First-principles data

Formula & Symmetry & Method & Remark & Result & measured \\
\hline
B2 LaAg & - & r2SCAN+D4 & - & formation energy per atom -0.24 eV atom⁻¹ & - \\
wolframite-type magnesium tungstate & - & revPBE & the highest polar mode's & TO phonon frequency at Γ 828 cm-1 & - \\
red bronze KMo3O9 & C2/m & revPBE+D3 & - & atomic volume 14.0 A^3/atom & volume = 13.59 Å³/atom (diffraction) \\
ferrosilite (ferrous metasilicate) & Pbca & PBE+D3 & D3 may have made this false; it relaxed far from the starting structure & calculated electronic band gap 0.11 eV & - \\
tungsten & Im$\bar{3}$m & optB88-vdW & - & atomic volume 16.1 A^3/atom & volume = 15.85 Å³/atom (298 K, diffraction) \\
cesium indium telluride (CsInTe$_2$) & C2/c & DFT-r2SCAN & - & binding energy per atom relative to free atoms 2.85 eV atom⁻¹ & - \\
Fe3C-type Pd$_3$Si & - & rev-vdW-DF2 & - & formation energy per atom -0.59 eV atom⁻¹ & formation enthalpy = -252.3 kJ/mol \\
gadolinium orthoferrite perovskite & - & DFT-HSE06 & of the electrons alone, at long wavelengths & optical refractive index 2.26; linear birefringence 0.0412 & - \\